{"formula": "cubic InP", "sg": "F4̄3m", "xc": "PBE+D3(BJ)", "remark": "without LO-TO splitting", "highest zone-center phonon frequency [cm⁻¹]": 299, "measured": "highest zone-centre phonon = 302 cm⁻¹ (zinc blende, confocal micro-Raman)"}
{"formula": "ZrSi₅N₈", "sg": "Pm", "xc": "PET-MAD-S 1.6 (machine-learned potential)", "remark": "without LO-TO splitting", "highest zone-center phonon frequency [cm⁻¹]": 1132}
{"formula": "rock-salt PbS", "xc": "DFT-PBEsol", "remark": "without LO-TO splitting", "highest zone-center phonon frequency [cm⁻¹]": 75, "measured": "highest zone-centre phonon = 65.04 cm⁻¹ (300 K, zone-centre TO phonon)"}
{"formula": "ordered AlAs₀.₇₅P₀.₂₅", "sg": "P4̄3m", "xc": "PBE+D3(BJ)", "remark": "without LO-TO splitting", "highest zone-center phonon frequency [cm⁻¹]": 405}
{"formula": "Ba₂ZrNbO₆", "sg": "Fm3̄m", "xc": "DFT-PBEsol", "remark": "without LO-TO splitting", "highest zone-center phonon frequency [cm⁻¹]": 742}
{"formula": "CaF2-type NiSi₂", "case": "at 3 GPa", "xc": "GFN1-xTB (tight binding)", "remark": "without LO-TO splitting", "highest zone-center phonon frequency [cm⁻¹]": 213}
{"formula": "ZrSiC₂", "sg": "P6₃mc", "xc": "SevenNet-l3i5 (machine-learned potential)", "remark": "without LO-TO splitting", "highest zone-center phonon frequency [cm⁻¹]": 715}
{"formula": "MgSiO₃", "sg": "R3c", "xc": "DFT-PBEsol", "remark": "without LO-TO splitting", "highest zone-center phonon frequency [cm⁻¹]": 831, "measured": "MgSiO3 (R-3): highest zone-centre phonon = 802 cm⁻¹ (powder, 293 K, Raman spectroscopy)"}
{"formula": "Zr2V3Ni", "sg": "R-3m", "xc": "MACE-MPA-0 (machine-learned potential)", "remark": "without LO-TO splitting", "highest zone-center phonon frequency [cm⁻¹]": 190}
{"formula": "CoCu₂", "sg": "P3̄m1", "xc": "MACE-MPA-0 (machine-learned potential)", "remark": "without LO-TO splitting", "highest zone-center phonon frequency [cm⁻¹]": 214}
{"formula": "CoNiAl2", "sg": "P4/mmm", "case": "+2.4% biaxial strain in the (100) plane", "xc": "EAM (force field)", "remark": "without LO-TO splitting", "highest zone-center phonon frequency [cm⁻¹]": 341}
{"formula": "C15 TaV₂", "sg": "Fd3̄m", "case": "+3.6% biaxial strain in the (001) plane, other dimensions held", "xc": "DFT-PBE", "remark": "without LO-TO splitting", "highest zone-center phonon frequency [cm⁻¹]": 313}
{"formula": "Li₂TaAsO₆", "sg": "R3", "xc": "PET-OMat-S (machine-learned potential)", "remark": "without LO-TO splitting", "highest zone-center phonon frequency [cm⁻¹]": 843}
{"formula": "B₂NP", "sg": "R3m", "case": "+2% biaxial strain in the (0001) plane", "xc": "DFT-PBE", "remark": "without LO-TO splitting", "highest zone-center phonon frequency [cm⁻¹]": 957}
{"formula": "1T-HfS₂", "sg": "P3̄m1", "case": "+3% biaxial strain in the (0001) plane", "xc": "MACE-MPA-0+D3(BJ) (machine-learned potential)", "remark": "without LO-TO splitting", "highest zone-center phonon frequency [cm⁻¹]": 316, "measured": "unstrained HfS2 (P-3m1): highest zone-centre phonon = 338 cm⁻¹ (Raman at room temperature)"}
{"formula": "Cs₂RbBiF₆", "sg": "Fm3̄m", "xc": "DFT-r2SCAN", "remark": "without LO-TO splitting", "highest zone-center phonon frequency [cm⁻¹]": 472}